Crystal & Space group & System & Theory & Result & lab value \\
\hline
GaBi3Al4O12 & R3 & - & PBEsol & volume per atom 11 Å³/atom & - \\
CuO & P6_3mc & - & MACE-MPA-0 (machine-learned potential) & lowest zone-center optical phonon frequency (negative if imaginary) 58.05 cm⁻¹ & - \\
ordered Rb0.5K0.5Br0.5I0.5 & P4/mmm & biaxial ε∥ = +2.4%, (001) plane & PBE & volume per atom 47 Å³/atom & - \\
ordered PbSe0.25S0.25Te0.5 & P4/mmm & - & r2SCAN0 & calculated Eg (direct) 0.984 eV & - \\
delafossite CuAlO2 & R-3m & biaxial ε∥ = +1.6%, (0001) plane & PBEsol & static dielectric constant ε0 10 & unstrained CuAlO2 (R-3m): static permittivity = 9.3 (single crystal, in the basal plane, infrared reflectance and fringe fit) \\
TiGaAl & I4_1md & +1% uniaxial strain parallel to [001] & PBEsol & average strain perpendicular to the loading direction -0.210 % & - \\
Ga2AlN3 & P3m1 & - & LDA & CBM effective mass 0.20 m_e & - \\
zinc-blende BP & F-43m & - & GW (G₀W₀@PBE) & calculated Eg (direct) 4.284 eV & BP (F-43m): smallest direct gap = 4.25 eV (film, photo- and electroreflectance) \\